{"compound": "thorium monosulfide", "space_group": "Fm-3m", "method": "r²SCAN+rVV10", "average volume per atom [Å3/atom]": 23, "experimental value": "volume 22.80 Å³/atom (diffraction)"}
{"compound": "Ga2RuMn", "space_group": "Fm-3m", "method": "r²SCAN", "average volume per atom [Å3/atom]": 14}
{"compound": "V2IrAlO8", "space_group": "Cmm2", "method": "r²SCAN+U", "average volume per atom [Å3/atom]": 10}
{"compound": "Be10Cd8Mg2Se15S5", "space_group": "Pc", "method": "r²SCAN+rVV10", "average volume per atom [Å3/atom]": 21}
{"compound": "ScTe2", "space_group": "Immm", "method": "r²SCAN+rVV10", "average volume per atom [Å3/atom]": 27}
{"compound": "Nb4HfSi2Sb", "space_group": "C2/m", "method": "r²SCAN", "average volume per atom [Å3/atom]": 18}
{"compound": "Fe7Cu2", "space_group": "Fmmm", "method": "r²SCAN", "average volume per atom [Å3/atom]": 12}
{"compound": "Cs2MgSe2", "space_group": "Ibam", "method": "r²SCAN+rVV10", "average volume per atom [Å3/atom]": 37}